How well do first-principles methods describe Sn(SCN)2 (P-1)?

Volume
- calculated, rVV10: 19.63 Å³/atom
- calculated, r2SCAN+rVV10: 19.49 Å³/atom
- calculated, rev-vdW-DF2: 19.45 Å³/atom
- measured: 19.85 Å³/atom (diffraction)

Band gap
- calculated, mBJ: 3.09 eV
- calculated, HSE: 3.16 eV
- calculated, r²SCAN: 2.62 eV
- calculated, HISS: 3.48 eV
- calculated, DD-r2SCANH: 3.73 eV
- calculated, DD-r2SCANH+SOC: 3.80 eV
- calculated, rev-vdW-DF2: 2.35 eV
- calculated, LAK: 2.72 eV
- calculated, HLE16: 3.04 eV
- calculated, MN15-L: 2.60 eV
- calculated, optB88-vdW: 2.38 eV
- calculated, MGGAC: 2.88 eV
- calculated, rVV10: 2.35 eV
- calculated, DFT-LDA: 2.26 eV
- measured: 3.37 eV (optical gap, powder, diffuse reflectance)